DFT results

## TiCuB (P-3m1, #164), at the lattice parameters of TiAuB
r²SCAN+rVV10 results
mean density of states in a window of roughly ±0.2 eV centred on EF: 0.568 states/eV per atom

## LaYSeTe (R3m, #160)
MS2 results
mean density of states in a window of roughly ±0.2 eV centred on EF: 0.444 states/eV per atom
⟨vF⟩: 4.533 10⁵ m/s

## C15 NbCr2, uniaxially strained by +1.2% along [110]
AM05 results
mean density of states in a window of roughly ±0.2 eV centred on EF: 1.177 states/eV per atom

## AuCuAl (Ama2)
GGA-PBEsol results
mean density of states in a window of roughly ±0.2 eV centred on EF: 0.274 states/eV per atom
shear modulus (VRH average): 41.24 GPa
Hill Young's modulus EH: 113.4 GPa
direction-averaged Drude plasma frequency: 7.233 eV
direction-averaged ρλ: 9.913 10⁻¹⁶ Ω m²
Hill-averaged Poisson ratio: 0.375

## Ca3Zn2Ga (P4/mmm, #123)
HSE results
mean density of states in a window of roughly ±0.2 eV centred on EF: 0.496 states/eV per atom

## RuCuGa2 (P4/mmm), on the lattice of RuIrGa2
AM05 results
mean density of states in a window of roughly ±0.2 eV centred on EF: 0.475 states/eV per atom
⟨vF⟩: 5.551 10⁵ m/s

## CdPt2In (Pmm2, #25)
r²SCAN results
mean density of states in a window of roughly ±0.2 eV centred on EF: 0.257 states/eV per atom
⟨vF⟩: 11.61 10⁵ m/s

## SrCu2Cd (R-3m, #166)
DFT-LDA results
mean density of states in a window of roughly ±0.2 eV centred on EF: 0.426 states/eV per atom
⟨vF⟩: 7.689 10⁵ m/s

## platinum digermanide (PtGe2) (Fm-3m, #225)
r²SCAN results
mean density of states in a window of roughly ±0.2 eV centred on EF: 0.395 states/eV per atom
⟨vF⟩: 7.694 10⁵ m/s
direction-averaged Drude plasma frequency: 6.243 eV
direction-averaged ρλ: 11.53 10⁻¹⁶ Ω m²

## L10 VPt
HSE12s+SOC results
mean density of states in a window of roughly ±0.2 eV centred on EF: 0.436 states/eV per atom
⟨vF⟩: 6.748 10⁵ m/s

## Ir2Ni (P-3m1, #164), uniaxially strained by -2% along [11-20]
HSE results
mean density of states in a window of roughly ±0.2 eV centred on EF: 0.504 states/eV per atom
spin polarization P close to the Fermi level: 7.88 %
largest atomic spin magnetic moment: 1.257 μ_B
strain energy per atom: 8.951 meV/atom
uniaxial stress σ (positive in tension): -11.21 GPa

## Zn3In (I4/mmm, #139)
r²SCAN results
mean density of states in a window of roughly ±0.2 eV centred on EF: 0.283 states/eV per atom

## LuPd2Ag (P4/mmm, #123), at the lattice parameters of ScPd2Ag
GGA-PBEsol results
mean density of states in a window of roughly ±0.2 eV centred on EF: 0.398 states/eV per atom
⟨vF⟩: 2.597 10⁵ m/s

## Ge2In2Te5 (P-3m1, #164)
rVV10 results
mean density of states in a window of roughly ±0.2 eV centred on EF: 0.277 states/eV per atom

## LaPt4Ag (F-43m, #216)
SCAN results
mean density of states in a window of roughly ±0.2 eV centred on EF: 0.727 states/eV per atom

## CaMn2P2 (P-3m1, #164), +1.5% uniaxial deformation along [0001], cell otherwise fixed
r²SCAN+SOC results
mean density of states in a window of roughly ±0.2 eV centred on EF: 0.718 states/eV per atom
largest atomic spin magnetic moment: 3.081 μ_B
max. abs. orbital moment on a single atom: 0.005 μ_B
expt.: unstrained CaMn2P2 (P-3m1): ordered moment 4.2 μB (single crystal, for Mn, 6 K, single-crystal neutron diffraction)

## TiVMo2N2 (Imm2, #44)
GGA-PBEsol results
mean density of states in a window of roughly ±0.2 eV centred on EF: 0.535 states/eV per atom
shear modulus (VRH average): 149.1 GPa
Hill Young's modulus EH: 377.4 GPa
direction-averaged Drude plasma frequency: 4.286 eV
direction-averaged ρλ: 10.51 10⁻¹⁶ Ω m²
Hill-averaged Poisson ratio: 0.265

## ThCr2Si2-type LaCo2P2, under 2 GPa pressure
DFT-LDA results
mean density of states in a window of roughly ±0.2 eV centred on EF: 0.821 states/eV per atom
spin polarization P close to the Fermi level: 17.08 %
largest atomic spin magnetic moment: 0.412 μ_B
expt.: LaCo2P2 (I4/mmm): ordered moment 0.44 μB (for Co, by neutron diffraction, on a polycrystal)

## Cr3FeAl4 (P4/mmm)
HSE results
remark: not the ground state
mean density of states in a window of roughly ±0.2 eV centred on EF: 0.269 states/eV per atom
spin polarization P close to the Fermi level: 21.43 %
largest atomic spin magnetic moment: 3.651 μ_B

## Au2AgPd2Sn (P-4m2, #115)
BEEF-vdW results
mean density of states in a window of roughly ±0.2 eV centred on EF: 0.419 states/eV per atom

## Ba2TaSnO6 (P4/mmm, #123), uniaxially strained by -1.5% along [110]
r²SCAN results
mean density of states in a window of roughly ±0.2 eV centred on EF: 0.107 states/eV per atom
strain energy per atom: 2.304 meV/atom
uniaxial stress σ (positive in tension): -3.385 GPa

## Nb3WCN2 (Imm2, #44)
GGA-PBEsol results
mean density of states in a window of roughly ±0.2 eV centred on EF: 0.365 states/eV per atom
shear modulus (VRH average): 176.7 GPa
Hill Young's modulus EH: 446.8 GPa
Hill-averaged Poisson ratio: 0.264
aggregate compressional wave velocity VP: 7.321 km s⁻¹
polycrystalline shear wave velocity: 4.144 km s⁻¹

## Sc3GeSe2 (Immm), +1.5% uniaxial strain along [100]
GGA-PBEsol results
mean density of states in a window of roughly ±0.2 eV centred on EF: 0.331 states/eV per atom
strain energy per atom: 1.615 meV/atom
uniaxial stress σ (positive in tension): 1.696 GPa

## Hf2NbCN2 (I4mm, #107)
WC results
mean density of states in a window of roughly ±0.2 eV centred on EF: 0.299 states/eV per atom